First-principles data

When GeSi3C3Sn (Pm, #6) is calculated with PET-MAD-S 1.6 (machine-learned potential), the lowest ω_opt(Γ) (< 0 if imaginary) is 107.2 cm-1.

We ran PBE on Ni3Cu3Sn2 (Pmm2) (at 4 GPa) and found that its atomic volume is 13.3 Å³/atom.

When Ga3Al2As2Sb3 (R3m, #160) is calculated with PBE, the enthalpy of formation is -0.25 eV/atom.

We ran MACE-MPA-0 (machine-learned potential) on SrPbCuO3 (Imm2, #44) (at 5 GPa) and found that its atomic volume is 14.5 Å³/atom.

We ran PBE+D3(BJ) on NbWS4 (Cm, #8) ((100) biaxial strain, ε = +2.4%) and found that its computed band-gap energy is 0.00 eV.

We ran PBEsol on RuCo (P3m1, #156) ((0001) biaxial strain, ε = +2%) and found that its atomic volume is 12.3 Å³/atom.

When GeGa2Sb2Se7 (P3m1, #156) is calculated with r²SCAN+rVV10, the crystal density is 5.822 g/cm^3, the mean nearest-neighbor separation is 2.682 Å, the a-axis length is 3.879 Å, the unit cell dimension c is 22.07 Å and the first-shell ⟨d⟩ at the Se site is 2.765 Å.

When rhombohedral KNbO3 (R3m, #160) ((0001) biaxial strain, ε = +1.6%) is calculated with LDA (remark: without LO-TO splitting), the highest-frequency Γ mode without LO–TO splitting is 532 cm-1. Experimentally, unstrained KNbO3 (R3m) has a highest zone-centre phonon of 600 cm⁻¹ (A1(TO) frequency).

When Ge3SiO8 (Cmmm) (+3% biaxial strain in the (001) plane, other dimensions held) is calculated with PBEsol, the total energy per atom referenced to zero strain is 21.28 meV/atom and the average in-plane stress (σxx + σyy)/2 (tensile > 0) is 11.89 GPa.

When TiWTe8 (P422, #89) is calculated with PBE, the G_VRH is 18.01 GPa, the polycrystalline Young's modulus (Hill) is 45.48 GPa, the second-order elastic constant C11 is 70.36 GPa, the second-order elastic constant C12 is 15.01 GPa, the second-order elastic constant C13 is 9.59 GPa and the second-order elastic constant C33 is 78.11 GPa.

We ran PBE on Dy2Mn6P5 (I4/mmm, #139) and found that its enthalpy of formation is -0.79 eV/atom.

When Ru11Pt (Pmm2, #25) (ε_[100] = +0.75%, uniaxial) is calculated with PET-OMat-S (machine-learned potential), the atomic volume is 14.0 Å³/atom.

When MgCl2 (Pmma, #51) is calculated with PBE+D3(BJ), the lowest ω_opt(Γ) (< 0 if imaginary) is 78.64 cm-1, the mean electronic dielectric constant ε∞ is 2.897 and the directionally averaged long-wavelength refractive index is 1.702. Measurements on MgCl2 (chloromagnesite) find a refractive index of 1.675 (at 589 nm, single tabulated index).

When PdNi (Pm-3m) is calculated with MEAM (force field), the relative energy vs. the R-3m polymorph is 229.7 meV/atom.

When rutile SnO2 (P4_2/mnm, #136) ([100]–[001] shear strain: +1.5%) is calculated with PBE, the mean nearest-neighbor separation is 2.083 Å, the minimum distance from Sn to its nearest neighbors is 2.083 Å and the distance from Sn to its farthest first-shell neighbor is 2.096 Å.

When NaFeO2 (C2/m) is calculated with PBEsol, the atomic volume is 10.4 Å³/atom. Measurements on NaFeO2 (Pna21) find a volume of 13.60 Å³/atom (diffraction).